First-principles data

Q: What does LDA give for C15 CaNi$_{2}$?
A: The calculated band gap is 0.00 eV.
In the lab, it shows a band gap of 0 eV (a metal, no gap).

Q: What does r²SCAN give for C14 HfAl$_{2}$ (P6$_{3}$/mmc) (+2% biaxial strain in the (0001) plane)?
A: The mean in-plane stress, positive in tension is 5.355 GPa.

Q: What does PBEsol give for B4PAsSb2 (P3m1)?
A: The lowest optical phonon at the zone centre (negative if imaginary) is 78.70 cm⁻¹.

Task: estimate the GFN1-xTB (tight binding) result for Bi$_{2}$Te$_{2}$Se (R$\bar{3}$m).
Answer: volume 28.4 Å³ per atom

Q: What does PBE+D3(BJ) give for ordered K$_{1.5}$Na$_{0.5}$TeO$_{3}$ (P$\bar{3}$) (-3.6% biaxial strain in the (0001) plane)?
A: The hole mass (harmonic mean over directions) is 2.110 m_e.

Q: What does LDA give for AlBN$_{2}$ (R3m) (+1% uniaxial strain along [0001])?
A: The calculated smallest direct gap is 3.924 eV.

Task: estimate the r²SCAN result for Ga3AlP4 (Pmm2).
Answer: hole mass (harmonic mean over directions) 0.261 m_e

Q: What does LDA give for ordered Na$_{0.5}$Li$_{0.5}$Cl$_{0.5}$Br$_{0.5}$ (R3m) (at 0.5 GPa)?
A: The volume is 19.4 Å³ per atom.

Task: estimate the optB86b-vdW result for ordered Al$_{0.5}$Ga$_{0.5}$N (P3m1) (-1% uniaxial strain along [1-100]).
Answer: hole mass (harmonic mean over directions) 0.606 m_e, energy relative to the unstrained cell 1.072 meV/atom and uniaxial stress, positive in tension -3.015 GPa

Task: estimate the r²SCAN result for B2 CoFe.
Answer: magnetic moment 2.41 μB per atom
As measured, it has a saturation moment per atom of 2.35 μB (CsCl type (B2), atomically ordered).

Q: What does PBE give for HfZrN2 (P4/mmm) (-0.5% uniaxial strain along [110])?
A: The volume is 11.9 Å³ per atom.

Task: estimate the PBEsol result for hexagonal Li$_{3}$P.
Answer: lattice constant a 4.229 Å, lattice constant c 7.557 Å, density 1.470 g/cm³, mean distance to the nearest neighbour 2.475 Å, shortest distance from P to its first shell of neighbours 2.442 Å and longest distance from P to its first shell of neighbours 2.745 Å
As measured, Li3P (P63/mmc) has a = 4.27 Å (hP8) and a density of 1.43 g/cm³ (hexagonal).

Task: estimate the HSE06 result for beta-Si$_{3}$N$_{4}$ (P6$_{3}$/m) (+2.4% biaxial strain in the (0001) plane).
Answer: calculated smallest direct gap 5.955 eV
In experiments on unstrained Si3N4 (Fd-3m), the band gap is 4.85 eV (powder, soft X-ray emission and absorption).

Task: estimate the r²SCAN result for LiAsF$_{6}$ (R$\bar{3}$) (on the lattice of LiPF6).
Answer: calculated band gap 6.56 eV

Task: estimate the PBEsol result for a two-dimensional structure of ordered GeS$_{0.5}$Se$_{0.5}$ (-1% biaxial strain in its plane).
Answer: mean distance to the nearest neighbour 2.442 Å, height between the outermost atoms 2.497 Å and shortest distance from Ge to its first shell of neighbours 2.367 Å

Task: estimate the SevenNet-0+D3(BJ) (machine-learned potential) result for tetragonal BaTiO$_{3}$ (-1.2% uniaxial strain along [001]).
Answer: lowest optical phonon at the zone centre (negative if imaginary) -127.5 cm⁻¹

Task: estimate the PBEsol result for HfWO$_{5}$ (Pm) (-1.5% biaxial strain in the (100) plane).
Answer: lattice constant a 3.896 Å, lattice constant b 3.738 Å, lattice constant c 6.458 Å, density 7.883 g/cm³, mean distance to the nearest neighbour 1.886 Å and shortest distance from W to its first shell of neighbours 1.791 Å

Task: estimate the PBE result for HfWN2 (P-6m2).
Answer: density of states within about 0.2 eV of the Fermi level 0.168 states/eV per atom and mean Fermi velocity 2.630 10⁵ m/s

Task: estimate the HSE06@PBE result for ordered Cd$_{0.5}$Zn$_{0.5}$Se$_{0.75}$Te$_{0.25}$ (Pmm2) (+2.4% shear strain between [001] and [010]).
Answer: calculated smallest direct gap 1.134 eV

Q: What does PET-OMat-S (machine-learned potential) give for MgMnO$_{3}$ (I4/mcm)?
A: The volume is 9.9 Å³ per atom.

Task: estimate the PBE result for a two-dimensional structure of ordered SnS$_{0.5}$Te$_{0.5}$.
Answer: lowest optical phonon at the zone centre (negative if imaginary) -96.59 cm⁻¹

Task: estimate the PBE result for Mg$_{2}$CdZn$_{3}$O$_{6}$ (P3m1) (-1% biaxial strain in the (11-20) plane).
Answer: lattice constant a 3.078 Å, lattice constant c 15.11 Å, density 6.016 g/cm³, mean distance to the nearest neighbour 2.148 Å, shortest distance from Cd to its first shell of neighbours 2.342 Å and longest distance from Cd to its first shell of neighbours 2.349 Å

Task: estimate the PBE result for ZrCu (P4/nmm).
Answer: volume 17.5 Å³ per atom

Q: What does TPSS give for open-framework Si (Si24) (Cmcm) (remark: doubtful: it includes the strain energy of another functional's geometry)?
A: The energy relative to the lonsdaleite structure is 75.78 meV/atom.